Calculated properties

AlTiCN [R3m] was studied in DFT (PBEsol) (remark: doubtful: it includes the strain energy of another functional's geometry), where its formation enthalpy equals -1.03 eV/atom.
Ta4NbC5 [R-3m] was studied in DFT (LDA), where its formation enthalpy equals -0.66 eV/atom.
Within DFT (LDA), tetradymite-type Bi2Se2Te is found to have a formation enthalpy of -0.31 eV/atom. When it is measured, the formation enthalpy is -128 kJ/mol.
Within SevenNet-l3i5+D3(BJ) (machine-learned potential), HfTiCl8 [P2] is found to have a formation enthalpy of -1.81 eV/atom.
Ge2S3Te [P3m1] was studied in PET-OMAD-S (machine-learned potential) (remark: doubtful: it includes the strain energy of another functional's geometry), where its formation enthalpy equals -0.20 eV/atom.
Within DFT (LDA), CuInF2Cl2 [P4mm] (remark: doubtful: it relaxed to a cell whose proportions differ from the given one's by over 8%) is found to have a formation enthalpy of -1.52 eV/atom.
Within MACE-MPA-0 (machine-learned potential), cristobalite-type boron orthophosphate [I-4] is found to have a formation enthalpy of -2.48 eV/atom.
ZrHf3O8 [P2/m] was studied in DFT (PBE) (remark: doubtful: it includes the strain energy of another functional's geometry), where its formation enthalpy equals -3.42 eV/atom.
Within DFT (PBE), HfZr3O8 [Immm] is found to have a formation enthalpy of -3.39 eV/atom.
HfWTiN3 [Imm2] was studied in PET-OMat-S (machine-learned potential), where its formation enthalpy equals -1.19 eV/atom.
TiZr3O8 [I4/mmm] was studied in DFT (PBE), where its formation enthalpy equals -3.17 eV/atom.
Within DFT (PBE), WReTe4 [P-6m2] (remark: doubtful: it includes the strain energy of another functional's geometry) is found to have a formation enthalpy of 0.14 eV/atom.
SbGa2As3 [Imm2] was studied in DFT (r2SCAN) (remark: doubtful: it includes the strain energy of another functional's geometry), where its formation enthalpy equals -0.10 eV/atom.
ScGaN2 [C2] was studied in PET-MAD-S 1.6 (machine-learned potential), where its formation enthalpy equals -1.18 eV/atom.
MgSnO2 [P4/nmm] was studied in DFT (PBE) (remark: doubtful: it includes the strain energy of another functional's geometry), where its formation enthalpy equals -1.61 eV/atom.
Within DFT (PBEsol), FeVAs2 [P-3m1] is found to have a formation enthalpy of -0.33 eV/atom.
Si3N2O3 [Cmc2_1] was studied in MACE-MPA-0 (machine-learned potential), where its formation enthalpy equals -1.81 eV/atom.
Within DFT (PBE), CsRbCl2 [P-3m1] is found to have a formation enthalpy of -2.00 eV/atom.
FeHfO3 [R-3] was studied in DFT (PBE), where its formation enthalpy equals -2.32 eV/atom.
Within DFT (LDA), zirconium(IV) telluride [Pa-3] is found to have a formation enthalpy of -0.63 eV/atom. Measurements on ZrTe2 (P-3m1) find a formation enthalpy of -294.1 kJ/mol, or -1.016 eV/atom (powder, 298.15 K, fluorine combustion calorimetry).
PbNdV2O5 [P4/mmm] was studied in r²SCAN+rVV10 (remark: doubtful: it includes the strain energy of another functional's geometry), where its formation enthalpy equals -2.52 eV/atom.
Within DFT (LDA), Al4Bi2AsSb [P-42m] is found to have a formation enthalpy of -0.14 eV/atom.
Within DFT (r2SCAN), Y4PO4I [C2/m] is found to have a formation enthalpy of -3.12 eV/atom.
Pd3Cu3Sn2 [R-3m] was studied in DFT (PBE), where its formation enthalpy equals -0.26 eV/atom.